PBE run on bcc iron finished: net moment = 2.31 μB/atom; vs expt.: saturation moment per atom 2.2 μB (bulk)
r2SCAN run on Pd₆GeSi₂ [P-62m], ε_biax = +3% in the (0001) plane, all other strains zero finished: density of states within about 0.2 eV of the Fermi level = 0.211 states/eV per atom, mean in-plane stress, positive in tension = 10.03 GPa
AM05+U run on In2O3 [P-4m2] finished: density of states within about 0.2 eV of the Fermi level = 0.240 states/eV per atom
rSCAN run on MnZn [Pm-3m] (remark: doubtful) finished: volume = 14.3 Å³/atom; vs expt.: volume 14.47 Å³/atom (diffraction)
PET-OMat-S (machine-learned potential) run on ordered IrGe₀.₅Si₀.₅ [Pmn2₁] (remark: without LO-TO splitting) finished: top optical phonon = 383 cm-1
r2SCAN run on ordered InP₀.₂As₀.₈ [R3m] (remark: doubtful: the gap is so narrow that the bands may be inverted) finished: hole mass (harmonic mean over directions) = 0.056 m_e
r2SCAN run on Dy₂IrNi [Fm-3m] finished: volume = 19.3 Å³/atom
PBEsol run on B₅P₂As₂Sb [Imm2] (remark: without LO-TO splitting) finished: top optical phonon = 745 cm-1
WC run on fluorite-type titanium dihydride, biaxial ε_∥ = -1.5%, (110) plane finished: calculated band gap = 0.00 eV; vs expt.: unstrained TiH2 (Fm-3m): band gap 0 eV (metallic, no gap)
optB88-vdW run on PdPtTe₂ [R3m] finished: energy of formation = -0.19 eV/atom
PBE run on Ge₂Bi₂Te₅ [Cm] finished: lattice constant a = 13.86 Å, lattice constant b = 6.206 Å, lattice constant c = 9.777 Å, density = 6.562 g/cm³, mean distance to the nearest neighbour = 2.880 Å, β of the conventional cell = 133.7 °; vs expt.: Ge2Bi2Te5 (trigonal, P-3m1): density 7.244 g/cm³ (calculated from lattice parameters)
AM05 run on Cu₃Sn₂Sb₂ [Cm] (remark: doubtful: it includes the strain energy of another functional's geometry) finished: energy of formation = 0.02 eV/atom